GGA-PBEsol gives ordered Si0.5Ge0.5 (space group Pnnm, orthorhombic) an E_f of 0.03 eV atom⁻¹.

SG4 gives KRbLi2ZrTe4 (space group P2) a calculated bandgap of 1.44 eV.

r²SCAN predicts that AsGa2InSb2 (space group P3m1, trigonal) (-4.5% (10-10) biaxial strain) has a density of states within about 0.2 eV of the Fermi energy of 0.053 states/eV per atom, an elastic strain energy of 41.33 meV per atom and an average in-plane stress (σ_xx + σ_yy)/2 (tensile > 0) of -5.287 GPa.

r2SCAN+rVV10 gives C2Hf3 (space group R-3m, rhombohedral) a calculated bandgap of 0.00 eV.

HSE gives tantalum phosphide (TaP) (space group I4_1md, tetragonal) (-1.6% (001) biaxial strain) a volume of 15.3 Å3/atom.

r²SCAN predicts that AgTeO (space group P1) (-3% biaxial strain in the (001) plane) has a static dielectric constant ε_0 of 16.5.

GGA-PBEsol predicts that Co2CuNb3 (space group P-3m1, trigonal) (under uniaxial strain of +2% in the [11-20] direction) (remark: without LO-TO splitting) has a highest-frequency Γ mode without LO–TO splitting of 262 cm⁻¹.

GGA-PBEsol predicts that HgMg5O6 (space group P-3m1, trigonal) (remark: without LO-TO splitting) has a highest-frequency Γ mode without LO–TO splitting of 640 cm⁻¹.

EAM (force field) gives PdPt3 (space group Cmmm, orthorhombic) a volume of 14.9 Å3/atom.

PET-OMat-S (machine-learned potential) predicts that niobium monocarbide (NbC) (space group P-6m2, hexagonal) has an E_f of -0.14 eV atom⁻¹. In the lab, NbC (Fm-3m) shows a formation enthalpy of -138.9 kJ/mol (298 K).

r²SCAN gives BaLu2O3 (space group P-3m1) a bulk modulus B_0 of 80 GPa.

r²SCAN predicts that Al2BiKO6 (space group R3, rhombohedral) (at a pressure of 8 GPa) has a lowest optical phonon frequency at Γ (imaginary shown as negative) of 179.9 cm⁻¹.

GGA-PBEsol gives Hf3In2Zn2Zr (space group I4mm, tetragonal) a bulk modulus B_0 of 112 GPa.

GGA-PBEsol gives AlIrMgTi (space group F-43m, cubic) (remark: without LO-TO splitting) a highest-frequency Γ mode without LO–TO splitting of 371 cm⁻¹.

MACE-MPA-0 (machine-learned potential) predicts that AsBeCaH (space group P3m1, trigonal) has an E_f of -0.77 eV atom⁻¹.

LDA gives zinc blende cupric oxide (under uniaxial strain of +1.2% in the [110] direction) a volume of 10.7 Å3/atom. When unstrained CuO (C2/c) is measured, the volume is 10.13 Å³/atom (diffraction).

GGA-PBEsol gives Si2C3 (space group I-4m2) (at 5 GPa) a volume of 9.2 Å3/atom.

GGA-PBEsol gives LiSrSb (space group P63/mmc) a shear sound speed (polycrystalline) of 2.581 km/s and an elastic-constant Debye temperature T_D of 281.5 K.

PET-OMat-S (machine-learned potential) gives Cu2Mo2RhRu3 (space group Amm2, orthorhombic) a polycrystalline shear modulus in the Voigt-Reuss-Hill approximation of 88.78 GPa, a VRH-averaged elastic modulus E of 237.4 GPa, a Voigt-Reuss-Hill Poisson ratio ν_VRH of 0.337, a longitudinal acoustic velocity (polycrystalline average) of 5.754 km/s, a shear sound speed (polycrystalline) of 2.853 km/s and an elastic-constant Debye temperature T_D of 397.5 K.

r²SCAN gives AsAuPb (space group P3m1, trigonal) (keeping the AuSnAs lattice) an average nearest-neighbour interatomic distance of 2.659 Å and a mean distance between the lead site and the 6 closest atoms of 2.931 Å.

r2SCAN+rVV10 gives CaReF6 (space group R-3m) (on the lattice of SrReF6) a magnetic moment of 0.38 μB per atom.

HSE gives Ag2KSbSe4 (space group I-42m, tetragonal) (-0.5% (100) biaxial strain) a volume of 29.6 Å3/atom.

r²SCAN gives K2O4RbRe (space group I-4, tetragonal) a calculated bandgap of 2.48 eV.

MS0 gives B4HfSc (space group Immm, orthorhombic) (remark: doubtful: it includes the strain energy of another functional's geometry) an E_f of -0.92 eV atom⁻¹.

GGA-PBEsol gives AgNb5 (space group Cmmm, orthorhombic) (keeping the Nb5Cu lattice) a density of states within about 0.2 eV of the Fermi energy of 0.919 states/eV per atom.

GGA-PBEsol gives RbHgScF6 (space group P312) (-2.4% uniaxial strain along [11-20]) a lowest optical phonon frequency at Γ (imaginary shown as negative) of 45.53 cm⁻¹, an ε_∞ (isotropic average) of 2.261 and a direction-averaged n(0) of 1.504.

WC predicts that Cu3Au-type Ir3V (remark: without LO-TO splitting) has a highest-frequency Γ mode without LO–TO splitting of 184 cm⁻¹.

optB86b-vdW gives GeHfLa (space group P4/nmm, tetragonal) an E_f of -0.62 eV atom⁻¹.

RPA@r2SCAN predicts that SrBeSbH (space group P3m1) has an E_f of -0.74 eV atom⁻¹.

GGA-PBEsol gives InPS3Se (space group P1, triclinic) a shear sound speed (polycrystalline) of 1.823 km/s and an elastic-constant Debye temperature T_D of 206.8 K.

PET-OMat-S+D3(BJ) (machine-learned potential) predicts that CdI2-type hafnium disulfide has a lattice thermal conductivity (κ_xx + κ_yy + κ_zz)/3 at room temperature of 11.18 W m-1 K-1, a κ_L perpendicular to c at room temperature of 15.27 W m-1 K-1, a c-axis component of the lattice thermal conductivity tensor at room temperature of 3.002 W m-1 K-1 and a lattice thermal conductivity (κ_xx + κ_yy + κ_zz)/3 at room temperature with one isotope per element of 11.26 W m-1 K-1.

LDA gives As2Ca4CsRb3Sb2 (space group I4mm, tetragonal) (remark: doubtful) a reciprocal of the direction-averaged inverse hole effective mass of 0.876 mₑ.